Simulation summary

Compound & Symmetry & System & experiment & Method & V/N [Å³/atom] \\
\hline
LiPbBr$_3$ & R3c & - & - & r²SCAN+rVV10 & 29 \\
RbEuO$_2$ & R$\bar{3}$m & - & volume 17.98 Å³/atom (diffraction) & r²SCAN+rVV10 & 18 \\
Hg$_2$OI & C2/c & - & volume 25.21 Å³/atom (diffraction) & r²SCAN+rVV10 & 25 \\
CrVSiO5 & C2/c & - & - & r²SCAN+U & 11 \\
TiCl$_3$ & Cmmm & - & TiCl3 (R-3): volume 24.04 Å³/atom (diffraction) & r²SCAN+U+rVV10 & 28 \\
Ta$_4$CAs$_2$N & P$\bar{3}$m1 & - & - & DFT-r2SCAN & 14 \\
ordered Zr$_{0.25}$Ti$_{0.75}$Ni$_3$ & P6$_3$/mmc & - & - & DFT-r2SCAN & 12 \\
ZnCoF$_5$ & C2/c & spin-unpolarized & - & r²SCAN+U & 11 \\